We ran DFT (PBEsol) on NbW4 (space group Fmmm) (-1% uniaxial strain along [010]) and found that its length of lattice vector a is 3.175 Å, its cell parameter along the b axis is 4.440 Å, its unit-cell edge length c is 22.61 Å, its theoretical density is 17.25 g/cm³, its mean distance to the closest neighbouring atom is 2.730 Å and its shortest Nb nearest-neighbour distance is 2.730 Å.
When Bi4PO4Cl (space group C2/m) (-1% (001) biaxial strain) is calculated with DFT (PBE), the length of lattice vector a is 12.48 Å, the cell parameter along the b axis is 3.846 Å, the unit-cell edge length c is 8.198 Å, the theoretical density is 8.339 g/cm³, the mean distance to the closest neighbouring atom is 2.398 Å and the shortest Bi nearest-neighbour distance is 2.215 Å.
When PbSiP2 (space group P3m1) is calculated with PBE+D3(BJ), the length of lattice vector a is 3.720 Å, the unit-cell edge length c is 8.459 Å, the theoretical density is 4.869 g/cm³, the mean distance to the closest neighbouring atom is 2.347 Å, the shortest Si nearest-neighbour distance is 2.206 Å and the longest Si–neighbour distance in the first coordination sphere is 2.343 Å.
When HfV2O6 (space group C222) (-3% (100) biaxial strain) is calculated with DFT (PBE), the length of lattice vector a is 5.880 Å, the cell parameter along the b axis is 9.978 Å, the unit-cell edge length c is 6.219 Å, the theoretical density is 3.426 g/cm³, the mean distance to the closest neighbouring atom is 1.793 Å and the shortest O nearest-neighbour distance is 1.773 Å.
Experimentally, SnPSe3 (P21/c) has a = 6.81, b = 7.679, c = 11.706 Å (diffraction structure determination, on the paper's own axes) and a density of 5.056 g/cm³ (single crystal, calculated from X-ray cell). We ran DFT (PBE) on SnPSe3 (space group P2_1/c) and found that its length of lattice vector a is 6.959 Å, its cell parameter along the b axis is 7.867 Å, its unit-cell edge length c is 12.03 Å, its theoretical density is 4.715 g/cm³, its mean distance to the closest neighbouring atom is 2.355 Å and its lattice angle β of the conventional cell is 124.2 deg.
When MgHgZnTe3 (space group P3m1) (-1.5% (0001) biaxial strain) is calculated with DFT (PBE), the length of lattice vector a is 4.487 Å, the unit-cell edge length c is 11.32 Å, the theoretical density is 5.661 g/cm³, the mean distance to the closest neighbouring atom is 2.752 Å, the shortest Mg nearest-neighbour distance is 2.780 Å and the longest Mg–neighbour distance in the first coordination sphere is 2.813 Å.
Experimentally, unstrained Li2Si (C2/m) has a density of 1.364 g/cm³. When Li2Si (space group R-3m) (under uniaxial strain of -3% in the [0001] direction) is calculated with DFT (PBEsol), the length of lattice vector a is 4.348 Å, the unit-cell edge length c is 17.84 Å, the theoretical density is 1.432 g/cm³, the mean distance to the closest neighbouring atom is 2.467 Å, the shortest Li nearest-neighbour distance is 2.541 Å and the longest Li–neighbour distance in the first coordination sphere is 3.104 Å.
Experiment gives LiC (Immm) a = 3.656, b = 4.834, c = 5.442 Å (single crystal, powder X-ray diffraction, on the paper's own axes). Experiment gives unstrained LiC (orthorhombic, Immm) a density of 1.3 g/cm³. When LiC (space group Immm) (under uniaxial strain of +3% in the [001] direction) is calculated with DFT (PBE), the length of lattice vector a is 3.610 Å, the cell parameter along the b axis is 4.834 Å, the unit-cell edge length c is 5.547 Å, the theoretical density is 1.300 g/cm³, the mean distance to the closest neighbouring atom is 1.739 Å and the shortest Li nearest-neighbour distance is 2.220 Å.
We ran PBE+D3(BJ) on HfSnPtSe6 (space group P3m1) (under uniaxial strain of +1% in the [1-100] direction) and found that its length of lattice vector a is 3.791 Å, its unit-cell edge length c is 17.03 Å, its theoretical density is 7.613 g/cm³, its mean distance to the closest neighbouring atom is 2.638 Å, its shortest Se nearest-neighbour distance is 2.524 Å and its longest Se–neighbour distance in the first coordination sphere is 2.725 Å.
We ran PBE+D3(BJ) on NbMo2ReS8 (space group Imm2) (-1.5% (010) biaxial strain) and found that its length of lattice vector a is 3.113 Å, its cell parameter along the b axis is 24.31 Å, its unit-cell edge length c is 5.394 Å, its theoretical density is 5.919 g/cm³, its mean distance to the closest neighbouring atom is 2.390 Å and its shortest S nearest-neighbour distance is 2.382 Å.
We ran DFT (PBEsol) on Ag2GeO2 (space group C2/c) (+2% uniaxial strain along [001]) and found that its length of lattice vector a is 8.074 Å, its cell parameter along the b axis is 8.519 Å, its unit-cell edge length c is 5.640 Å, its theoretical density is 6.987 g/cm³, its mean distance to the closest neighbouring atom is 1.994 Å and its shortest O nearest-neighbour distance is 1.919 Å.
We ran DFT (PBE) on NbSiC2 (space group P3m1) and found that its length of lattice vector a is 3.217 Å, its unit-cell edge length c is 5.540 Å, its theoretical density is 4.850 g/cm³ and its mean distance to the closest neighbouring atom is 1.966 Å.
When In3GaTeSe3 (space group P3m1) (under uniaxial strain of -2% in the [0001] direction) is calculated with PBE+D3(BJ), the length of lattice vector a is 4.058 Å, the unit-cell edge length c is 16.40 Å, the theoretical density is 5.528 g/cm³, the mean distance to the closest neighbouring atom is 2.651 Å, the shortest Ga nearest-neighbour distance is 2.610 Å and the longest Ga–neighbour distance in the first coordination sphere is 2.672 Å.
When Li3PS4 (space group I-42m) (at 5 GPa) is calculated with DFT (PBEsol) (remark: doubtful), the length of lattice vector a is 5.426 Å and the unit-cell edge length c is 9.282 Å.
When Nb2Si3C5 (space group R3m) is calculated with DFT (PBEsol), the length of lattice vector a is 3.167 Å, the unit-cell edge length c is 40.55 Å, the theoretical density is 4.670 g/cm³, the mean distance to the closest neighbouring atom is 1.946 Å, the shortest Si nearest-neighbour distance is 1.898 Å and the longest Si–neighbour distance in the first coordination sphere is 1.926 Å.
When a two-dimensional (2D) nanosheet of HfSnSe4 (-1% uniaxial strain along the shortest lattice vector) is calculated with DFT (PBE), the length of lattice vector a is 3.715 Å, the cell parameter along the b axis is 6.790 Å, the mean distance to the closest neighbouring atom is 2.701 Å, the z_max − z_min of the atomic positions is 3.205 Å, the shortest Se nearest-neighbour distance is 2.682 Å and the longest Se–neighbour distance in the first coordination sphere is 2.814 Å.
As measured, PtAl (FeSi type, P213) at ambient pressure has a = 4.866 Å. As measured, PtAl (P213) at ambient pressure has a density of 12.8 g/cm³ (X-ray). We ran r2SCAN meta-GGA on B20 PtAl (space group P2_13) (at a pressure of 4 GPa) and found that its length of lattice vector a is 4.847 Å, its theoretical density is 12.95 g/cm³, its mean distance to the closest neighbouring atom is 2.589 Å, its shortest Pt nearest-neighbour distance is 2.589 Å, its longest Pt–neighbour distance in the first coordination sphere is 2.608 Å and its relative volume change is -1.846 %.
When Zr3TiO6Te2 (space group Pm) (+0.8% (010) biaxial strain) is calculated with r2SCAN meta-GGA, the length of lattice vector a is 6.195 Å, the cell parameter along the b axis is 3.616 Å, the unit-cell edge length c is 9.198 Å, the theoretical density is 5.445 g/cm³, the mean distance to the closest neighbouring atom is 2.136 Å and the shortest Te nearest-neighbour distance is 2.719 Å.
We ran PBE+U on KCoV2O7 (space group P2/c) and found that its length of lattice vector a is 8.466 Å, its cell parameter along the b axis is 4.764 Å, its unit-cell edge length c is 6.861 Å and its lattice angle β of the conventional cell is 101.3 deg.
When HfZr3O8 (space group P-4m2) is calculated with DFT (PBEsol), the length of lattice vector a is 3.580 Å, the unit-cell edge length c is 10.34 Å, the theoretical density is 7.270 g/cm³ and the mean distance to the closest neighbouring atom is 2.072 Å.
When ErHfC4 (space group Pmmm) (+1% (010) biaxial strain) is calculated with DFT (PBEsol), the length of lattice vector a is 2.733 Å, the cell parameter along the b axis is 3.608 Å, the unit-cell edge length c is 6.197 Å, the theoretical density is 10.70 g/cm³, the mean distance to the closest neighbouring atom is 1.895 Å and the shortest Hf nearest-neighbour distance is 2.380 Å.
When Fe2PBr (space group P4mm) (ferromagnetic configuration) is calculated with PBE+D3(BJ), the length of lattice vector a is 3.484 Å, the unit-cell edge length c is 5.715 Å, the theoretical density is 5.327 g/cm³ and the mean distance to the closest neighbouring atom is 2.334 Å.
We ran r²SCAN+rVV10 on CdSnO2 (space group P4mm) and found that its length of lattice vector a is 3.885 Å, its unit-cell edge length c is 4.411 Å, its theoretical density is 6.565 g/cm³ and its mean distance to the closest neighbouring atom is 2.185 Å.
We ran DFT (PBE) on TiTa2Si6 (space group C222) (under uniaxial strain of -2% in the [010] direction) and found that its length of lattice vector a is 4.785 Å, its cell parameter along the b axis is 8.126 Å, its unit-cell edge length c is 6.615 Å, its theoretical density is 7.466 g/cm³, its mean distance to the closest neighbouring atom is 2.572 Å and its shortest Si nearest-neighbour distance is 2.554 Å.